Calculated properties

[HSE06@PBE] Na2S (Pnma), (001) surface, 8.3 Å film: theoretical minimum direct band gap = 2.835 eV
[HSEsol] hexagonal Na3Bi (P63/mmc), (0001) surface, 9.6 Å film: theoretical minimum direct band gap = 0.549 eV [measured: Na3Bi (monolayer (single triple layer), (001) oriented, P63/mmc): band gap 0.44 eV (monolayer, film, 5 K, scanning tunnelling spectroscopy)]
[PBE] 6H-zinc sulfide: theoretical minimum direct band gap = 2.042 eV [measured: band gap 3.84 eV (6H)]
[PBE0@PBE] SrCa2F6, (110) film, about 10 Å thick ({111} on the underlying cubic axes), with Cl for the outermost F: theoretical minimum direct band gap = 7.577 eV
[PBEsol] Bi₂O₂Se (bismuth oxyselenide) (I4/mmm), (101)-oriented surface, 11.1 Å film: theoretical minimum direct band gap = 1.438 eV
[HSE06] (010)-oriented Hg₂SeTe surface (Pmc2₁), 7.7 Å film: theoretical minimum direct band gap = 1.074 eV
[HSE06@PBE] As2Se3 (C2/m): theoretical minimum direct band gap = 1.162 eV [measured: As2Se3 (phase not stated): smallest direct gap 2.2 eV (single crystal, optical absorption and photoconduction)]
[PBE] (010)-oriented Sb₄Te₃Se₃ surface (Cm), 8.3 Å film: theoretical minimum direct band gap = 0.719 eV